First-principles data

Task: estimate the PBE result for Ge$_{2}$Sn in #156.
Answer: DOS near E$_{F}$ (about ±0.4 eV) 0.145 states/eV per atom

When CoTiO3 (R-3) is measured, the ordered moment is 3.08 μB (ilmenite, for Co, 1.5 K, neutron powder diffraction).
Task: estimate the PBE+rVV10L result for ilmenite cobalt metatitanate.
Answer: DOS near E$_{F}$ (about ±0.4 eV) 0.429 states/eV per atom, DOS spin polarization near E$_{F}$ -95.76 % and maximum site-projected spin moment 2.522 Bohr magnetons

Task: estimate the r2SCAN result for ordered MoP$_{0.5}$As$_{1.5}$ in #8.
Answer: DOS near E$_{F}$ (about ±0.4 eV) 0.305 states/eV per atom

Task: estimate the PW91 result for a Sb substitutional on Sn (site 2 of 4) in ordered Sn$_{0.4}$Si$_{0.1}$Ge$_{0.5}$ in #44 (12.5% Sb).
Answer: DOS near E$_{F}$ (about ±0.4 eV) 0.183 states/eV per atom